At the DFT-LDA level, a two-dimensional crystal of ZrSSe [P$\bar{3}$m1] (4 layers) shows an ionization potential of 5.90 eV.
At the HSE06@PBE level, a (001)-oriented surface of AgAsO$_2$ [C2] (12.6 Å film) shows an ionization potential of 6.07 eV.
According to PW91, the (111) surface of CaCl2 [Fm-3m] (3.8 Å film) has an ionization potential of 7.40 eV.
At the r2SCAN meta-GGA level, a (100)-oriented surface of Si$_2$CN$_4$ [Aea2] (13.8 Å film) shows an ionization potential of 6.84 eV.
According to HSE06@PBE, a (010)-cut slab of Ga$_2$AlNP$_2$ (about 7 Å thick (on the ordered crystal's own axes), with As for the outermost P) has an ionization potential of 5.92 eV.
According to PBE0@PBE, a (11$\bar{2}$0)-oriented surface of Sr$_2$F$_3$Cl [R3m] (6.3 Å film) has an ionization potential of 7.73 eV.
At the PBE0@PBE level, a (010)-oriented surface of baddeleyite (ZrO$_2$) (7.9 Å film) shows an ionization potential of 5.29 eV.
According to r2SCAN meta-GGA, a (110)-oriented surface of BaThTe$_4$ [C2/m] (17.1 Å film) has an ionization potential of 4.73 eV.
At the HSE06 hybrid DFT level, a (11$\bar{2}$0)-oriented surface of InGaPAs [R3m] (4.1 Å film) shows an ionization potential of 5.77 eV.
At the PBE+D3(BJ) level, a (11$\bar{2}$0)-oriented surface of In$_2$AlAs$_3$ [P3m1] (4.3 Å film) shows an ionization potential of 5.19 eV.
At the DFT (PBEsol) level, a (100)-oriented surface of Ruddlesden–Popper KLaTiO$_4$ (7.6 Å film) shows an ionization potential of 4.61 eV.
At the PBE+D3(BJ) level, a two-dimensional crystal of epsilon-GaSe (3 layers) shows an ionization potential of 5.28 eV. Experiment gives GaSe (P-6m2) an ionisation energy of 5.4 eV (ultraviolet photoemission in ultrahigh vacuum).